Ru2ZnSn (P6_3/mmc) was studied in r²SCAN+rVV10, where its formation energy equals 0.05 eV per atom.
Within HSE06 hybrid DFT, cubic ZnS is found to have a theoretical least direct gap of 3.28 eV, a density of 4.05 g/cm³ and an energy above competing phases of -604 meV/atom. As measured, it has a band gap of 3.7 eV (295 K, optical transmission) and a density of 4.1 g/cm³ (sphalerite).
Within DFT (PBEsol), Y5Sn4 (Pnma) is found to have a mean energy of a set of vacancies of 1.65 eV.
a Mo3Ni20B6(311) slab (Fm-3m) (no spin) was studied in DFT (PBEsol), where its surface energy equals 2.84 J/m².
Within r2SCAN meta-GGA, Y7Ga16Pb (P6/mmm) is found to have a magnetic moment of 0.00 μB per atom.
K3W4O12 (Im-3m) was studied in r2SCAN meta-GGA, where its formation energy equals -2.34 eV per atom.
Within r²SCAN+rVV10, SrCuSb (P63/mmc) (no spin) is found to have a volume of 25.7 Å³ per atom.
Within r2SCAN meta-GGA, Hf2Nb3AlSi2As (Pnma) is found to have a shear modulus of 96 GPa and a Young's modulus of 243 GPa.
IrSiTe (C2/c) was studied in r²SCAN+rVV10, where its formation energy equals -0.52 eV per atom.
Within r²SCAN+rVV10, the (0001) surface of Na5Bi6Te12 (R-3m) is found to have a work function of 5.80 eV.
Rb4Sr2Ta3NbO14 (Amm2) was studied in r2SCAN meta-GGA, where its formation energy equals -2.95 eV per atom.
Within r2SCAN meta-GGA, a dilute O solute in Nb5MoC6 (Cmcm) is found to have a heat of solution of O on C's site of -2.59 eV, a heat of solution of O on C's site at saturation of 0.95 eV and a change of volume by one atom of O on C's site of 1.5 Å³.
Within r2SCAN meta-GGA, a KNbTeO6(211) slab (P4_1) (remark: may be polar) is found to have a surface energy of 1.08 J/m².
Within r²SCAN+rVV10, Zn3SnAs2Te2 (P-4m2) is found to have a density of 5.65 g/cm³, an energy above competing phases of 5 meV/atom and a cohesive energy of 2.84 eV/atom.
Bi2NiO4 (P42/mbc) was studied in r2SCAN meta-GGA, where its largest atomic moment equals 1.63 μB, its magnetisation equals 0.00 T and its lead of parallel spins over the best other order equals -12.2 meV per magnetic atom.
The (010) surface of Li4BiTa2SbO12 (Pc) was studied in band alignment in G0W0 (on r²SCAN's bands) (remark: a learned potential puts a cut that couldn't be used 0.31 J/m² lower), where its ionisation energy by G0W0 equals 9.09 eV and its electron affinity by G0W0 at the most stable face equals 6.01 eV.
Cu2GaO4 (I4_1/amd) was studied in r2SCAN meta-GGA, where its density equals 6.14 g/cm³, its energy above competing phases equals 49 meV/atom, its cohesive energy equals 4.28 eV/atom and its states at Fermi level equals 0.41 per eV per atom.
Cr2GeO6 (Pnma) was studied in r2SCAN meta-GGA, where its density equals 4.81 g/cm³, its energy above competing phases equals 65 meV/atom and its cohesive energy equals 5.10 eV/atom.
Within r2SCAN meta-GGA, the (10-11) surface of Sc2Os3Al (P63/mmc) is found to have a surface energy of 2.23 J/m².
AlP (P2/m) was studied in HSE06 hybrid DFT, where its theoretical band gap equals 1.96 eV. As measured, AlP (phase not stated) has a band gap of 2.45 eV (approximate).
Within an estimate of Ce³⁺'s light (PBEsol ΔSCF and a learned potential's force constants, scaled to measurement), CaLuScO4 (Pnma) is found to have an estimated energy of Ce³⁺'s 5d-4f emission of 2.30 eV.
Ta2FeAl3 (R-3m) was studied in r2SCAN meta-GGA, where its largest atomic moment equals 2.33 μB, its magnetisation equals 0.33 T, its size of the spin polarisation at Fermi level equals 26 % and its lead of parallel spins over the best other order equals 28 meV per magnetic atom.
Within r2SCAN meta-GGA, NaSr2AsO4 (Pmn21) is found to have a bulk modulus of 66 GPa.
a RbMo2O4F5(001) slab (Pnma) was studied in HSE06, as a correction to r²SCAN+rVV10 (remark: the crystal distorts in a learned potential), where its ionisation energy by HSE06 equals 10.11 eV and its electron affinity by HSE06 equals 5.47 eV.